Computed values

crystal  symmetry  system  theory  cell volume per atom [Å3/atom]  experiment
NaAuTe  P63/mmc  -  PET-OMAD-S (machine-learned potential)  26.2  volume 25.54 Å³/atom (diffraction)
SiSn  P-6m2  -  TPSS  27.6  -
trigonal ZnCdSSe  #156  -  DFT (LDA)  22.6  -
rhombohedral SnIn₅  #155  -  vdW-DF-cx  26.9  -
body-centered cubic W  -  -  GFN1-xTB (tight binding)  17.1  volume 15.85 Å³/atom (diffraction)
tetragonal Si₂GeSn  #115  biaxially strained by -2% in the (001) plane  DFT-PBEsol  23.5  -
ZnO  F-43m  +2.4% biaxial strain in the (001) plane  Tersoff (force field)  11.9  unstrained ZnO (P63mc): volume 11.90 Å³/atom (293 K, diffraction)
3R-RhCuO₂  -  biaxially strained by +0.8% in the (0001) plane  optB88-vdW  12.3  unstrained RhCuO2 (R-3m): volume 11.71 Å³/atom (diffraction)
antiperovskite Sr3NSb  Pm-3m  +1.6% biaxial strain in the (111) plane  DFT (LDA)  26.8  -
trigonal Al₃NP₂  #156  biaxially strained by +0.8% in the (112̄0) plane  PBEsol+D3(BJ)  16.8  -
hexagonal InGaO3  P63/mmc  at 9 GPa  DFT-PBEsol  11.1  InGaO3 (P63/mmc) at ambient pressure: volume 11.42 Å³/atom (diffraction)
L21 GaNi₂Zr  -  -  DFT (LDA)  13.3  volume 14.21 Å³/atom (diffraction)
zinc-blende GaSb  -  -  DFT-PBEsol  28.5  -
CuAu-ordered AlGaAs₂  -  -2.4% [001] uniaxial strain  DFT-PBEsol  22.6  -
cubic AgY  #221  -  r2SCAN+rVV10  23.6  volume 23.52 Å³/atom (diffraction)
TiRu  R-3m  -  optB88-vdW  14.6  TiRu (Pm-3m): volume 14.47 Å³/atom (diffraction)
cubic Laves phase Al₂La  #227  -  PET-OMAD-S (machine-learned potential)  21.6  -
hexagonal LiYGe  #186  -  DFT-PBEsol  19.4  -
CsCl-type OsSi  -  -  DFT (LDA)  12.4  OsSi (P213): volume 13.22 Å³/atom (diffraction)
rhombohedral HfSiC₂  #160  biaxially strained by -0.5% in the (0001) plane  MACE-MPA-0 (machine-learned potential)  13.4  -
ZrOs  Pm-3m  -  DFT-r2SCAN  17.5  volume 17.37 Å³/atom (diffraction)
rock-salt SnAs  Fm-3m  +1% uniaxial strain along [001]  SevenNet-0 (machine-learned potential)  25.0  -
CuPt-ordered InAlP2  R3m  -  PBE+D3(BJ)  22.7  -
face-centered cubic Pt  -  -  DFT-PBEsol  15.0  volume 15.08 Å³/atom (diffraction)